When Cu3 Ta1 Te4 (P4̄3m) is calculated with HSE06+D3, the net magnetic moment is 0.00 μB/atom.
We ran DFT-r2SCAN on the (001) surface of F1 O1 Pb1 (P4̄m2) (alternative termination) (remark: perhaps lowered by a distortion) and found that its surface energy is 0.63 J/m2.
We ran G0W0 from r2SCAN on zincblende AlP (start: r²SCAN) and found that its least direct gap by G0W0 from r2SCAN is 4.50 eV and its excess of the least direct gap over the band gap by G0W0 from r2SCAN is 1.77 eV. When it is measured, the smallest direct gap is 3.6 eV (298 K).
When cubic MgO₂ is calculated with DFT-r2SCAN, the shear modulus is 94 GPa and the Young's modulus is 231 GPa.
We ran r2SCAN+rVV10 on the (100) surface of Be1 H2 O2 (P4̄m2) (remark: perhaps lowered by a distortion) and found that its surface energy is 0.39 J/m2.
We ran DFT-r2SCAN on Bi1 Cs2 F6 K1 (R3̄) and found that its formation energy is -2.86 eV/atom.
We ran DFT-r2SCAN on Ca1 O8 Si3 Zn1 (P1̄) and found that its volume is 13.0 Å³/atom. In experiments on it, the volume is 12.99 Å³/atom (293 K, diffraction).
We ran HSE (25% exact exchange in Si, 33% in Ge) defect energies with mass action on gallium-doped germanium grown at 840 °C with a dopant concentration of 10^20.28 cm⁻³ and found that its log10 of the holes per cm³ is 20.28 and its log10 of the solubility per cm³ is 20.67.
We ran DFT-r2SCAN on MgSb2O6 (P-31m) and found that its volume is 11.7 Å³/atom. In the lab, MgSb2O6 (P42/mnm) shows a volume of 10.97 Å³/atom (diffraction).
We ran DFT-HSE06 on CsLiWO4 (C2221) and found that its computed band gap is 6.16 eV.
We ran VASP (LDA) on 60 nm Ge with [Ga] = 4×10²⁰ cm⁻³ on a background of [P] = 1×10¹⁸ cm⁻³ (anneal: 700 °C, 0.9 s) and found that its active dopant at the surface is 32.6 10¹⁹ cm⁻³.
We ran r2SCAN, against HSE06's band edges on interstitial hydrogen in As2 O6 Tl1 (P3̄1m) and found that its interstitial hydrogen's acceptor level above the valence-band top is 2.17 eV.
We ran DFT-r2SCAN on Li2Ni2O3 (R-3m) and found that its density is 5.03 g/cm³, its energy above competing phases is 29 meV/atom and its cohesive energy is 4.50 eV/atom.
When As1 I1 Se1 (P6₃mc) is calculated with vdW-DF3-opt2, the net magnetic moment is 0.00 μB/atom.
When Si: the Si(001) surface with 2 F and 2 O added, structure 052af5 is calculated with DFT-r2SCAN, the energy from the start is -2.14 eV.
We ran DFT-r2SCAN on NaLaO2 (R-3m) and found that its formation energy is -2.86 eV/atom.
We ran DFT-r2SCAN on Cs2HfCl6 (Fm-3m) and found that its volume is 32.1 Å³/atom.
We ran r2SCANh on Ba5 Nb2 O11 (Cm) and found that its volume is 15.8 Å³/atom.
When Bi1 Br1 Se1 (Pnma) is calculated with r2SCAN+rVV10, the net magnetic moment is 0.00 μB/atom.
We ran DFT-HSE06 on threefold-coordinated F adjacent to Al in polar HfO₂ at Δμ(O) = −2.8 eV and found that its optical depth of the first electron is 1.54 eV and its binding energy is 0.584 eV.
We ran r2SCAN+rVV10 on F1 O5 Ta1 U1 (P1̄) (orbitals: F O Ta U) and found that its exfoliation energy is 13.1 meV/Å², its share of F s at the top of a free layer's filled states is 0.0 %, its share of F p at the top of a free layer's filled states is 1 %, its share of O s at the top of a free layer's filled states is 0.0 %, its share of O p at the top of a free layer's filled states is 64 % and its share of Ta s at the top of a free layer's filled states is 0.0 %.
We ran DFT-r2SCAN on Al3 Ba1 (I4₁/amd) and found that its computed band gap is 0.00 eV.
We ran PET-MAD, by classical dynamics on La1 O4 Sb1 Th2 (P4/mmm) (element: O, temperature: 1200, vacancies: 2) and found that its log10 of O's tracer diffusion coefficient (or its upper limit) at 1200 K with 2% of its sites empty, in dynamics under a universal potential is -7.24 cm²/s, its log10 of O's ionic conductivity (or its upper limit) at 1200 K with 2% of its sites empty, in dynamics under a universal potential is -1.80 S/cm and its activation energy of O's diffusion with 2% of its sites empty, in dynamics under a universal potential is 0.73 eV.
We ran DFT-r2SCAN on Ga1 Ir1 Zn1 (Pnma) and found that its net magnetic moment is 0.00 μB/atom.
We ran HSE with spin-orbit coupling, exact exchange interpolated by composition on −2%-strained GaInAs₂ and found that its height of the lowest X or L valley is 0.529 eV.
When the (001) surface of Bi3 Ho3 Ni1 (I4̄m2) is calculated with PET-MAD, on structures that it relaxed and DFT didn't (remark: on the second side of (001), nearest to Bi and Ho), the energy of CH4's fragments side by side by a learned potential, which relaxed the structures is 1.36 eV.
When Rb1 Sc1 Te2 (R3̄m) is calculated with r2SCAN+rVV10, the computed band gap is 1.12 eV.
We ran DFT-r2SCAN on the (101̄4) surface of La1 N2 Th1 (R3̄m) and found that its surface energy is 0.96 J/m2.
We ran DFT-PBEsol on Ba1 N2 Ti1 (P4/nmm) and found that its formation energy is -1.41 eV/atom.
When C3 Hg2 Nb2 Ta4 (R3̄m) is calculated with DFT-r2SCAN, the mean surface energy of the equilibrium shape is 1.10 J/m², the share of the equilibrium shape on its main form of face is 60 %, the flatness of the equilibrium shape is 3.31, the elongation of the equilibrium shape is 1, the sphericity of the equilibrium shape is 0.69 and the formation energy of a 5 nm particle is -0.315 eV per atom.
When Sb in Ag at 520 °C and −1.5 GPa is calculated with DFT-PBEsol (remark: positive pressure is hydrostatic tension), the solute-vacancy binding energy is 0.231 eV, the exchange barrier is 0.525 eV and the solute's relaxation volume is 6.74 Å³.
When Hf2 Te4 Tl1 (R3m) is calculated with r2SCAN+rVV10, the net magnetic moment is 0.00 μB/atom.